Q: What does r2SCAN+rVV10 give for AgBrF4 (I4/mcm)?
A: The volume is 14.8 Å³/atom.

Task: estimate the r2SCAN result for gamma-copper iodide.
Answer: volume 27.3 Å³/atom
Measurements on it find a volume of 29.08 Å³/atom (diffraction).

Q: What does r2SCAN give for hexagonal Ga2Cd3Sr (P6/mmm, hexagonal)?
A: The volume is 23.7 Å³/atom.

Q: What does r2SCAN+rVV10 give for Cd2P3Cl (C2/c)?
A: The volume is 22.2 Å³/atom.
As measured, Cd2P3Cl (Cc) has a volume of 22.13 Å³/atom (diffraction).

Task: estimate the r2SCAN result for Li2TaNbO6 (R3).
Answer: volume 11.2 Å³/atom

Task: estimate the r2SCAN result for monoclinic Cr2Cs2O7 (C2/m, monoclinic).
Answer: volume 19.8 Å³/atom

Q: What does r2SCAN+rVV10 give for trigonal magnesium antimonide (Mg3Sb2) (P-3m1, trigonal)?
A: The volume is 25.9 Å³/atom.
In the lab, it shows a volume of 26.18 Å³/atom (diffraction).

Task: estimate the r2SCAN result for Nb3Fe3C (Fd-3m).
Answer: volume 13.6 Å³/atom

Q: What does r2SCAN give for cubic PdLiSb (F-43m, cubic)?
A: The volume is 19.4 Å³/atom.

Q: What does r2SCAN+rVV10 give for orthorhombic SnLi2GeS4 (Ama2, orthorhombic)?
A: The volume is 20.8 Å³/atom.

Task: estimate the r2SCAN+rVV10 result for monoclinic antimony(III) oxide (Sb2O3) (P2_1, monoclinic).
Answer: volume 17.2 Å³/atom
As measured, Sb2O3 (Fd-3m) has a volume of 17.17 Å³/atom (diffraction).

Q: What does r2SCAN give for monoclinic Li2BAsO4 (Cc, monoclinic)?
A: The volume is 14.0 Å³/atom.